[CHGNet 0.3.0 (machine-learned potential)] ZrNb3C4 (space group R-3m), (0001)-plane biaxial strain: -1%: atomic volume = 12 Å^3/atom
[PBEsol] Ba3Ag2 (space group R-3), -2% uniaxial strain along [11-20]: mean transverse strain ε_trans = 0.541 %
[SevenNet-l3i5 (machine-learned potential)] LiSr3SbO6 (space group R-3c): bulk modulus = 88 GPa
[vdW-DF] Y2FeCo3B4 (space group C222), +1.2% uniaxial strain parallel to [001]: average DOS within approximately ±0.2 eV of the Fermi level = 0.428 states/eV per atom, elastic strain energy = 1.282 meV atom⁻¹, applied uniaxial stress (σ > 0 for tension) = 3.351 GPa
[MACE-MPA-0 (machine-learned potential)] BP (space group Fm-3m): formation energy from the elements = 0.6 eV/atom [experiment: BP (F-43m): formation enthalpy = -115 kJ/mol (give or take 0.024, from β-rhombohedral boron and white phosphorus, at 298 K, by fluorine combustion calorimetry)]
[PBE] B2 NiAl (remark: without LO-TO splitting): highest-frequency Γ mode without LO–TO splitting = 291 cm^-1
[PBE] MoReS3Te (space group P3m1): average DOS within approximately ±0.2 eV of the Fermi level = 0.455 states/eV per atom, spin polarisation of the electronic states near the Fermi level = 9.44 %, maximum atom-resolved spin moment = 0.322 μ_B
[PBE] ZrTa2Si2Ge (space group Cmmm), P = 15 GPa: atomic volume = 16 Å^3/atom
[rev-vdW-DF2] hexagonal BN: calculated min. direct gap = 3.521 eV [experiment: BN (hexagonal (layered), P63/mmc): smallest direct gap = 6.42 eV (film, 300 K, photocurrent excitation spectroscopy)]
[PBEsol] In3AlGaN5 (space group Cm): ⟨d⟩ from the N site to its 4 NNs = 2.066 Å
[LDA] MnP-type PtSi, (001)-plane biaxial strain: +2%: atomic volume = 15 Å^3/atom [experiment: unstrained PtSi (Pnma): volume = 14.95 Å³/atom (diffraction)]
[PET-OMAD-S (machine-learned potential)] In2PAs (space group P-4m2), (110)-plane biaxial strain: +1% (remark: without LO-TO splitting): highest-frequency Γ mode without LO–TO splitting = 293 cm^-1
[r²SCAN] β-Si3N4 (space group P63/m), relaxed from P63: static dielectric constant = 8 [experiment: static permittivity = 7.9 (ceramic, hot-pressed, at 10 GHz)]
[HSE03] SnZnO2 (space group P3m1), on the lattice of CdZnO2: calculated E_g = 0.0 eV
[SevenNet-l3i5 (machine-learned potential)] Mg2SiO4 (space group P-3m1), initially P-3m1: total energy with respect to the Pnma structure = 60.71 meV atom⁻¹
[PBE] GePb3C3Sn (space group Pm), (100)-plane biaxial strain: +2%, cell clamped out of plane: calculated E_g = 0.0 eV
[PBEsol] phenacite-type Ge3N4: electron effective mass m* = 0.24 m₀
[SevenNet-0 (machine-learned potential)] ZnGeO3 (space group Pnma): formation energy from the elements = -1.5 eV/atom
[PBE+U] BeGdZn12 (space group Fm-3c): calculated k-mesh bandgap (can be wider than the actual bandgap, values under 0.1 eV given as 0) = 0.00 eV
[PBE] K2TaNbO6 (space group Pmm2) (remark: doubtful): m_h* (harmonic average over directions) = 1.528 m₀
[PBE+D3] MgSnZn2O4 (space group P-42m), -0.8% uniaxial strain parallel to [001] (remark: doubtful): m_h* (harmonic average over directions) = 1.695 m₀
[PET-OMAD-S (machine-learned potential)] Ga3In2P5 (space group R3m) (remark: without LO-TO splitting): highest-frequency Γ mode without LO–TO splitting = 371 cm^-1
[PBE+D3(BJ)] PbFCl-type LaOI (remark: doubtful): m_h* (harmonic average over directions) = 0.769 m₀
[PBEsol] In2YAl3N6 (space group Cm), (001)-plane biaxial strain: +0.5%: calculated E_g = 1.5 eV